Computed values

When rock-salt barium sulphide is calculated with revPBE, the average volume per atom is 34.3 Å³ per atom. Measurements on BaS (Fm-3m) find a volume of 32.58 Å³/atom (diffraction).
When NiAs-type IrSn ((0001) in-plane biaxial strain of +0.8%) is calculated with PBEsol, the (ρλ)_ab is 9.858 10⁻¹⁶ Ω m², the ρλ along the c-axis is 13.97 10⁻¹⁶ Ω m², the E_strained − E_unstrained is 1.901 meV per atom and the mean in-plane stress (negative in compression) is 1.910 GPa.
We ran LDA on NaAsCO in R3m and found that its ΔEf is -0.33 eV atom⁻¹.
We ran PBEsol on rock-salt BaO in Fm-3m (at 1.5 GPa) (remark: doubtful; without LO-TO splitting) and found that its highest-frequency Γ mode without LO–TO splitting is 91 cm-1. Measurements on BaO (Fm-3m) at ambient pressure find a highest zone-centre phonon of 146 cm⁻¹ (infrared TO mode).
We ran optB88-vdW on cristobalite-type boron phosphate ((100) in-plane biaxial strain of +3%) and found that its calculated minimum direct band gap is 7.168 eV.
We ran r2SCAN on rock-salt SrS in Fm-3m (at 2 GPa) and found that its average volume per atom is 26.7 Å³ per atom. When SrS (Fm-3m) at ambient pressure is measured, the volume is 27.26 Å³/atom (diffraction).
We ran LDA on half-Heusler YNiBi and found that its calculated VBM–CBM gap is 0.20 eV.
We ran PBEsol on RuRh in P4/mmm (remark: doubtful) and found that its mixing enthalpy (reference states: Rh and Ru, both in space group Fm-3m) is -5.970 meV per atom.
We ran PBEsol on TaVWC2 in R3m (lattice parameters set to HfVWC2 values) and found that its ρab (phonon-limited, 300 K) is 55.59 μΩ·cm, its phonon-induced electrical resistivity in the c direction at 300 K is 36.62 μΩ·cm, its e-ph coupling constant is 1.288 and its electron mean free path (EMFP) at 300 K is 1.916 nm.
When Sc3InB in Pm-3m (on the lattice of Sc3InN) is calculated with PBE, the density of states within about 0.2 eV of the Fermi energy is 0.930 states/eV per atom.
We ran PBEsol on antifluorite Na2S in Fm-3m (+1% biaxial strain in the (001) plane) and found that its K0 is 28 GPa. Experiment gives unstrained Na2S (antifluorite, Fm-3m) a bulk modulus of 49.4 GPa.
We ran PBE+D3(BJ) on 1T-tin(IV) sulfide ((0001) in-plane biaxial strain of +0.5%) (remark: without LO-TO splitting) and found that its highest-frequency Γ mode without LO–TO splitting is 329 cm-1. Measurements on unstrained SnS2 (P-3m1) find a highest zone-centre phonon of 339 cm⁻¹ (single crystal, room-temperature far-infrared reflectivity).